Calculated properties

TiVHf2N4 (Pmm2) / GGA-PBEsol / volume: 10 Å³/atom
Mg3Au2 (R-3m), fixed Au2Ag3 cell / r²SCAN / theoretical band gap: 0.0 eV
AgInI4 (I-4), at 3 GPa / HISS+SOC / volume: 35 Å³/atom
Zn3MgSeS2Te (Amm2) / PET-MAD-S 1.6 (machine-learned potential) / bulk modulus: 59 GPa
Ga6AgLa (P4/mmm) / r²SCAN / lattice constant a: 4.542 Å / lattice constant c: 7.663 Å / density: 6.986 g/cm³ / mean distance to the nearest neighbour: 2.660 Å
bismuthinite (Bi2S3) (Pnma) / HSE06+D3(BJ) / volume: 24 Å³/atom; vs experiment: volume 25.11 Å³/atom (diffraction)
Al5IrTi2 (C222) / r²SCAN / volume: 15 Å³/atom
Al7As5Sb2 (R3m), pressure: 1.5 GPa / GGA-PBEsol / volume: 24 Å³/atom
ScAlN2 (C2/m), +2% uniaxial strain along [100], other dimensions held / HSE / theoretical band gap: 1.9 eV
PtWZr6 (I4/mmm), under uniaxial strain of -2.4% in the [110] direction, other dimensions fixed / vdW-DF-cx / density of states within about 0.2 eV of the Fermi level: 1.100 states/eV per atom
Au4NaRbP2 (I-4) / ωB97X / theoretical band gap: 4.7 eV
InSc3YN5 (Imm2) / GGA-PBEsol / hole mass (harmonic mean over directions): 0.455 m_e / shear modulus (Hill average): 129.9 GPa / Young's modulus (Hill average): 318.6 GPa / Poisson's ratio (Hill average): 0.226 / longitudinal speed of sound in a polycrystal: 8.082 km/s
Ba3As5PN8O6 (P1) / MGGAC (remark: doubtful) / hole mass (harmonic mean over directions): 1.953 m_e
Au7Cu (Fm-3m) / r2SCAN+rVV10 / density of states within about 0.2 eV of the Fermi level: 0.290 states/eV per atom
lanthanum diselenide (Immm), (010) biaxial strain, ε = +1.5% / vdW-DF3-opt2 / theoretical smallest direct gap: 1.114 eV
Ga3Mg (Pm-3m) / r²SCAN / mean distance to the nearest neighbour: 2.922 Å / lattice constant a: 4.133 Å / mean distance from the Ga site to its 12 nearest neighbours: 2.922 Å
AlBAs2 (R3m), at 10 GPa / r²SCAN / volume: 17 Å³/atom
Al3GaBAs5 (R3m), (0001) biaxial strain, ε = -1.5% / r²SCAN / lowest optical phonon at the zone centre (negative if imaginary): 50.00 cm⁻¹
NiTi2H2 (I4/mmm) / HSE (remark: doubtful: it relaxed to a cell whose proportions differ from the given one's by over 8%) / lowest optical phonon at the zone centre (negative if imaginary): 77.02 cm⁻¹
Al6PdCa (P4/mmm), under biaxial strain of -2.4% in the (001) plane, other dimensions fixed / GGA-PBEsol / density of states within about 0.2 eV of the Fermi level: 0.290 states/eV per atom / energy relative to the unstrained cell: 12.06 meV/atom / mean in-plane stress, positive in tension: -4.480 GPa
Mg3HgS4 (P-43m) / PET-MAD-S 1.6 (machine-learned potential) / longitudinal speed of sound in a polycrystal: 4.824 km/s / transverse speed of sound in a polycrystal: 2.309 km/s / elastic Debye temperature: 269.9 K
Lu2Ba3O7 (I4/mmm) / DFT-LDA / density of states within about 0.4 eV of the Fermi level: 0.923 states/eV per atom
CuScOS (P4/nmm) / DFT-LDA / theoretical smallest direct gap: 1.389 eV
AgTiHf2 (P4/mmm) / r²SCAN / density: 10.90 g/cm³ / mean distance to the nearest neighbour: 2.981 Å / lattice constant a: 3.096 Å / lattice constant c: 8.149 Å / mean distance from the Ti site to its 8 nearest neighbours: 2.972 Å
RuZrSe (F-43m), fixed ZrRuTe cell / GGA-PBEsol (remark: without LO-TO splitting) / highest zone-center phonon frequency: 174 cm-1
Mg2PbSiBi4 (I-4) / PET-OMat-S (machine-learned potential) / lowest optical phonon at the zone centre (negative if imaginary): 20.71 cm⁻¹
Zn2CdMgS4 (P-42m), fixed MgCdZn2Se4 cell / PBEsol+D3(BJ) / theoretical band gap: 1.4 eV
PtHfZr (P4/nmm) / PET-OMat-S (machine-learned potential) / volume: 20 Å³/atom
SrSn2Se3 (P-3m1) / TASK / mean electron effective mass: 0.24 m_e
AlGaBeSe4 (I-4), under biaxial strain of +1.6% in the (001) plane, other dimensions fixed / B3LYP+SOC / lowest optical phonon at the zone centre (negative if imaginary): 97.51 cm⁻¹
BiLa3Se3 (C2/m) / HSE / volume: 37 Å³/atom
Mo5PtAl2 (P-4m2) / SevenNet-0 (machine-learned potential) / shear modulus (Hill average): 75.17 GPa / Young's modulus (Hill average): 205.2 GPa / elastic constant C11: 425.2 GPa / elastic constant C12: 173.1 GPa / elastic constant C13: 147.9 GPa / elastic constant C33: 489.1 GPa